First-principles data

* orthorhombic CaZrSn2Si2 (Imm2): PET-MAD-S 1.6 (machine-learned potential) (remark: doubtful: it relaxed to a cell whose proportions differ from the given one's by over 8%) compression modulus 62 GPa
* InGa2AlO6 (R3), -4.5% biaxial strain in the (0001) plane, other dimensions held: PBEsol (remark: doubtful) hole effective mass (harmonic mean over directions) 2.173 m_e
* rhombohedral MgPbSe2 (R3m): MACE-MPA-0 (machine-learned potential) lowest q = 0 optical phonon frequency ν_opt (minus sign if imaginary) 25.88 cm-1
* Ga3P2Sb (P3m1), on the lattice of Ga3As2Sb: SevenNet-0 (machine-learned potential) Hill shear modulus 21.41 GPa, E_VRH 50.82 GPa, elastic tensor component C11 57.50 GPa, elastic tensor component C12 14.60 GPa, elastic tensor component C13 11.03 GPa, elastic tensor component C33 55.14 GPa
* tetragonal PbC3 (P-4m2): rev-vdW-DF2 lowest q = 0 optical phonon frequency ν_opt (minus sign if imaginary) -31.93 cm-1
* cubic Rb2NaInF6 (Fm-3m): optB88-vdW (remark: doubtful) hole effective mass (harmonic mean over directions) 3.451 m_e
* rhombohedral elemental antimony, +3.6% biaxial strain in the (0001) plane, other dimensions held: PBE lowest q = 0 optical phonon frequency ν_opt (minus sign if imaginary) 89.28 cm-1
* monoclinic Pb2SiSe4 (P2_1/c), +1% uniaxial strain along [001]: r2SCAN a-axis lattice constant 8.657 Å, length of lattice vector b 7.286 Å, unit cell dimension c 13.97 Å, ρ 6.006 g cm⁻³, average nearest-neighbour interatomic distance 2.460 Å, minimum distance from Se to its nearest neighbors 2.273 Å [expt.: Pb2SiSe4 (P21/c): a = 8.567, b = 7.074, c = 13.616 Å (diffraction, on the paper's own axes)]
* Sc2LuAlO6 (R3): PBE compression modulus 177 GPa
* trigonal AISe (AgInSe2) (P3m1): PET-OMat-S (machine-learned potential) elastic tensor component C44 10.57 GPa, VRH Poisson's ratio 0.371, longitudinal wave velocity of the polycrystalline aggregate 3.254 km/s, vt (polycrystal) 1.474 km/s, Debye temperature from elastic constants 160.5 K [expt.: AgInSe2 (chalcopyrite, I-42d): Debye temperature = 138 K (single crystal); AgInSe2 (tetragonal chalcopyrite, I-42d): longitudinal speed of sound = 3.296 km/s (ceramic, ultrasonic resonance interference), transverse speed of sound = 1.515 km/s (ceramic, ultrasonic resonance interference)]
* Na2In2GeS6 (Cc), +1.6% uniaxial strain along [001], other dimensions held: HSE06@PBE calculated minimum direct band gap 3.372 eV [expt.: unstrained Na2In2GeS6 (Cc): band gap = 3.17 eV (powder, 298 K, UV-vis diffuse reflectance)]
* Bi7Br3 (C2/m): PBE+D3(BJ) ρ 8.540 g cm⁻³, average nearest-neighbour interatomic distance 2.997 Å, a-axis lattice constant 17.72 Å, length of lattice vector b 5.102 Å, unit cell dimension c 7.502 Å, interaxial angle β in the conventional cell 102.5 degrees
* rhombohedral Hf3SSe5 (R3): rev-vdW-DF2 conduction-band effective mass 0.44 m_e
* B1 magnesium monoxide, -0.75% uniaxial strain along [110]: rigid-ion Morse (force field) energy relative to the unstrained structure 0.435 meV/atom, uniaxial stress (+ tensile, − compressive) -1.958 GPa
* monoclinic Zn4HfSnO8 (P2/m): SCAN hole effective mass (harmonic mean over directions) 1.080 m_e
* ZrMo3N4 (P-6m2), P3m1 order with 6% unlike pairs: PET-MAD-S 1.6 (machine-learned potential) Hill shear modulus 162.8 GPa, E_VRH 411.2 GPa, highest Γ-point phonon frequency of the simulation cell 553.3 cm-1, total-energy difference E − E(ordered P-3m1) 8.960 meV/atom, VRH Poisson's ratio 0.263, longitudinal wave velocity of the polycrystalline aggregate 7.700 km/s
* 1T-hafnium(IV) sulfide (P-3m1), -1% uniaxial strain along [1-100]: LDA calculated minimum direct band gap 1.614 eV
* WMoSe4, two-dimensional crystal, +3.6% uniaxial strain in its plane, at right angles to a shortest lattice vector, other dimensions held: GFN1-xTB (tight binding) energy relative to the unstrained structure 10.90 meV/atom, uniaxial stress as force per unit width (positive for tension) 2.905 N/m
* orthorhombic TaNbO5 (Immm), at 1.5 GPa: PBE distance from O to its farthest first-shell neighbor 2.199 Å, (V − V0)/V0 -0.715 %
* rhombohedral GaSbSTe2 (R3m): PET-OMat-S (machine-learned potential) atomic volume 27.2 A^3/atom
* orthorhombic MgCoGeO4 (Pnma): PBE+U largest local spin magnetic moment μ_spin 2.740 Bohr magnetons
* trigonal CdHg4S5 (P3m1): Stillinger-Weber (force field) Hill shear modulus 27.21 GPa, E_VRH 71.91 GPa, elastic tensor component C11 105.4 GPa, elastic tensor component C12 49.70 GPa, elastic tensor component C13 45.52 GPa, elastic tensor component C33 110.7 GPa
* trigonal titanium(IV) oxide (TiO2) (P3_221): LDA calculated minimum direct band gap 3.511 eV [expt.: TiO2 (anatase, I41/amd): smallest direct gap = 3.98 eV (experiment quoted from earlier work)]
* orthorhombic TaNbS5 (Imma): PBEsol DOS within ~0.4 eV of EF 0.414 states/eV per atom
* C15 ZrZn2 (Fd-3m), -2% uniaxial strain along [001]: PBEsol ρ 7.751 g cm⁻³, average nearest-neighbour interatomic distance 2.690 Å, minimum distance from Zr to its nearest neighbors 2.967 Å, distance from Zr to its farthest first-shell neighbor 3.138 Å [expt.: unstrained ZrZn2 (cubic, Fd-3m): density = 7.16 g/cm³]
* BaSrHf2O6 (P4/mmm), +1% uniaxial strain along [001]: AM05 calculated minimum direct band gap 3.817 eV
* monoclinic CaMgCd2Cl8 (P2/m): PBE+D3(BJ) (remark: doubtful) hole effective mass (harmonic mean over directions) 1.614 m_e
* MnSeTe (P21/c): LAK (remark: doubtful: it includes the strain energy of another functional's geometry) enthalpy of formation -0.03 eV/atom
* tetragonal ZnCdTe2 (P-4m2), +3.6% biaxial strain in the (001) plane: PBE atomic volume 33.9 A^3/atom
* hexagonal dilithium peroxide (LiO) (P-62m): PBE atomic volume 8.5 A^3/atom [expt.: LiO (P63/mmc): volume = 8.37 Å³/atom (diffraction)]
* orthorhombic NbWMo2S8 (Imm2), +1% biaxial strain in the (010) plane: PBE+D3(BJ) atomic volume 17.9 A^3/atom
* tetragonal MoGeSi (I4mm), +2% biaxial strain in the (001) plane: PBE (remark: doubtful) DOS within ~0.2 eV of EF 0.121 states/eV per atom